{"formula": "Zn2GeO4", "sg": "Imma", "observed": "Zn2GeO4 (R-3): volume 13.41 Å³/atom (diffraction)", "xc": "SevenNet-l3i5+D3(BJ) (machine-learned potential)", "volume [Å³/atom]": 10.8}
{"formula": "HgZn3Se2Te2", "sg": "R3m, #160", "case": "+1% uniaxial strain along [1-100]", "xc": "CAM-B3LYP+SOC", "volume [Å³/atom]": 27.7}
{"formula": "FeRhCu4", "sg": "Amm2, #38", "xc": "HISS", "calculated band gap [eV]": 0.00}
{"formula": "Be3CdS4", "sg": "P-43m, #215", "xc": "r²SCAN", "mean lattice thermal conductivity at 300 K [W/(m K)]": 17.40, "mean lattice thermal conductivity at 300 K with a single isotope of each element [W/(m K)]": 17.92}
{"formula": "MgSn", "sg": "P-6m2, #187", "xc": "HSE06", "volume [Å³/atom]": 24.4}
{"formula": "InBiSe2", "sg": "R3m", "xc": "PBEsol", "volume [Å³/atom]": 28.2}
{"formula": "LaFe2In2B", "sg": "P4/mmm, #123", "xc": "LDA", "remark": "doubtful: it includes the strain energy of another functional's geometry", "formation energy [eV/atom]": -0.23}
{"formula": "CsRbHCl", "sg": "R3m, #160", "case": "-0.8% biaxial strain in the (0001) plane", "xc": "PBEsol", "energy relative to the unstrained cell [meV/atom]": 0.261, "mean in-plane stress, positive in tension [GPa]": -0.158}
{"formula": "Fr2WOCl5", "sg": "I4mm, #107", "case": "+3% biaxial strain in the (001) plane", "xc": "r²SCAN", "lowest optical phonon at the zone centre (negative if imaginary) [cm⁻¹]": 19.62}
{"formula": "MgFeF6", "sg": "R-3, #148", "case": "+2.4% biaxial strain in the (0001) plane", "xc": "r²SCAN+rVV10", "volume [Å³/atom]": 11.9}
{"formula": "Hf2NiGa3", "sg": "R-3m, #166", "xc": "r²SCAN", "lowest optical phonon at the zone centre (negative if imaginary) [cm⁻¹]": 94.33}
{"formula": "Sn2TiSiO6", "sg": "R3, #146", "xc": "rVV10", "calculated band gap [eV]": 1.58}
{"formula": "AgGaTe2", "sg": "I-42d", "xc": "LDA", "remark": "doubtful: the gap is so narrow that the bands may be inverted", "electron effective mass [m_e]": 0.03}
{"formula": "Ta2NbN3", "sg": "Cm", "xc": "HSE06", "density of states within about 0.2 eV of the Fermi level [states/eV per atom]": 0.024}
{"formula": "ZnMgPtSb", "sg": "F-43m, #216", "case": "on the lattice of LiMgPtSb", "xc": "r²SCAN", "density of states within about 0.2 eV of the Fermi level [states/eV per atom]": 0.444, "mean Fermi velocity [10⁵ m/s]": 7.775}
{"formula": "SnPtS2Se2", "sg": "P-3m1, #164", "case": "+1% biaxial strain in the (0001) plane", "xc": "rev-vdW-DF2", "remark": "doubtful: it relaxed to a cell whose proportions differ from the given one's by over 8%", "density of states within about 0.2 eV of the Fermi level [states/eV per atom]": 0.154, "energy relative to the unstrained cell [meV/atom]": 1.797, "mean in-plane stress, positive in tension [GPa]": 1.256}